DFT results

1. Sb2S3 in R-3m, +2.4% biaxial strain in the (0001) plane: PBE+D3(BJ) out-of-plane strain normal to (0001) -2.523 %
2. trigonal ordered Ge0.2Si0.8C in P3m1, no. 156: HSE06@PBE calculated smallest valence-to-conduction band gap at the same k-point 4.034 eV
3. rhombohedral ordered Si1.5Ge1.5N4 in R3, no. 146, +4.5% uniaxial deformation along [0001]: PBE+D3(BJ) cell volume per atom 10.9 Å³ per atom
4. tetragonal Sn2MgBaO6 in P4/mmm, no. 123: r2SCAN meta-GGA cell volume per atom 13.4 Å³ per atom
5. cubic Cr2MgS4 in Fd-3m, no. 227: LAK calculated energy band gap 1.92 eV
6. rhombohedral ordered Sc0.75In0.25N in R-3m, no. 166: vdW-DF-cx calculated energy band gap 0.63 eV
7. cubic perovskite GaLaO3: vdW-DF-cx ΔE_f -2.88 eV atom⁻¹
8. tetragonal NbAs in I4_1md, no. 109: optB88-vdW cell volume per atom 18.0 Å³ per atom; vs observed: volume = 17.39 Å³/atom (diffraction)
9. rhombohedral YInN2 in R3m, no. 160: GGA-PBEsol Voigt–Reuss–Hill shear modulus 34.95 GPa, E_Hill 95.73 GPa, C11 190.3 GPa, C12 95.38 GPa, C13 81.70 GPa
10. Mo3Fe3Ge2 in Pmmm: DFT-LDA magnetic moment per atom 0.67 μ_B/atom
11. orthorhombic ordered Sc0.75In0.125Al0.125N in Pmmm, no. 47, +1.5% uniaxial deformation along [100]: GGA-PBE direction-averaged hole mass m_h (harmonic mean) 0.364 m₀, E_strain 2.679 meV/atom, uniaxial stress σ (positive in tension) 5.121 GPa
12. ordered Sn0.375Ge0.625S0.5Se0.5, nanosheet, biaxial strain ε_∥ = +3%: GLLB-SC calculated smallest valence-to-conduction band gap at the same k-point 1.835 eV
13. monoclinic ordered Sn0.25Ge0.75O2 in C2, no. 5: GGA-PBE ΔE_f -1.39 eV atom⁻¹
14. Nb3S4 in P63/m: r2SCAN meta-GGA C33 195.0 GPa, C44 69.39 GPa, Poisson's ratio ν_H in the Hill approximation 0.255, polycrystalline longitudinal sound velocity 5.794 km/s, v_t (polycrystal) 3.324 km/s, Θ_D (elastic) 408.2 K
15. tetragonal AlBN2 in P-4m2, no. 115, -3.6% isotropic strain within the (001) plane: r2SCAN meta-GGA average electron effective mass 0.50 m₀
16. wurtzite CuBr: AM05 lowest optical-branch frequency at the BZ center (negative for an imaginary mode) 34.28 cm⁻¹
17. trigonal Al6PAs2Sb3 in P3m1, no. 156, +2.25% equibiaxial strain in (0001), other strain components zero: GGA-PBEsol lowest optical-branch frequency at the BZ center (negative for an imaginary mode) 36.59 cm⁻¹
18. rhombohedral WSnNa2O6 in R-3, no. 148, +1.5% equibiaxial strain in (0001), other strain components zero: HSE06@PBE calculated smallest valence-to-conduction band gap at the same k-point 4.681 eV
19. BiVO4 in P4/nbm, +1% biaxial strain in the (001) plane: GGA-PBEsol unit cell dimension a 5.642 angstrom, cell length c 4.749 angstrom, ρ 7.117 g/cm^3, ⟨d_NN⟩ 1.852 angstrom, min. O–1NN distance 1.731 angstrom, distance from O to its farthest first-shell neighbor 1.731 angstrom; vs observed: unstrained BiVO4 (pucherite, Pbcn): density = 6.69 g/cm³
20. trigonal MoW2TaN4 in P3m1, no. 156, -1.2% isotropic strain within the (0001) plane: PW91 electronic density of states near the Fermi level (within about 0.2 eV) 0.695 states/eV per atom
21. InGa4Al3Sb8 in R3m, +2.4% biaxial strain in the (10-10) plane: GGA-PBEsol cell length c 87.69 angstrom, ρ 4.923 g/cm^3, ⟨d_NN⟩ 2.684 angstrom, min. Sb–1NN distance 2.672 angstrom, distance from Sb to its farthest first-shell neighbor 2.859 angstrom, out-of-plane strain normal to (10-10) -1.568 %
22. monoclinic ordered Sn0.5Ge0.5C in Cm, no. 8, +0.5% isotropic strain within the (001) plane: r2SCAN meta-GGA cell volume per atom 14.0 Å³ per atom
23. rhombohedral BiSb3Se2Te4 in R3m, no. 160: PET-OMat-S+D3(BJ) (machine-learned potential) Voigt–Reuss–Hill shear modulus 16.77 GPa, E_Hill 42.22 GPa
24. cubic AgK2SbBr6 in Fm-3m, no. 225, external pressure of 2 GPa: DFT-LDA cell volume per atom 30.6 Å³ per atom
25. zincblende Si0.5Ge0.5, +1.6% isotropic strain within the (001) plane: optB88-vdW E_strain 4.849 meV/atom, avg. in-plane stress (+ = tension) 2.136 GPa
26. monoclinic ordered In0.25Ga0.25Al0.5P in Cm, no. 8, -4.5% isotropic strain within the (001) plane: HSE06@PBE calculated smallest valence-to-conduction band gap at the same k-point 2.161 eV
27. monoclinic InScYN3 in Cm, no. 8, applied [001]–[010] shear of +4.5%: GGA-PBEsol calculated energy band gap 0.85 eV
28. NaZnVF6 in P42nm: r2SCAN meta-GGA largest atomic spin magnetic moment 1.860 μ_B
29. cubic BiInCs2F6 in Fm-3m, no. 225: MACE-MPA-0 (machine-learned potential) (remark: without LO-TO splitting) ω_max(Γ) 426 cm⁻¹
30. w-BN in P63mc, +3% uniaxial strain along [0001]: GGA-PBE direction-averaged hole mass m_h (harmonic mean) 0.688 m₀, E_strain 15.55 meV/atom, uniaxial stress σ (positive in tension) 26.67 GPa
31. monoclinic ordered GaP0.5As0.5 in Cm, no. 8, -2% isotropic strain within the (100) plane: GFN1-xTB (tight binding) E_strain 7.584 meV/atom, avg. in-plane stress (+ = tension) -2.654 GPa
32. trigonal AlInCO in P3m1, no. 156, +2.4% isotropic strain within the (0001) plane: GGA-PBEsol out-of-plane strain normal to (0001) -2.220 %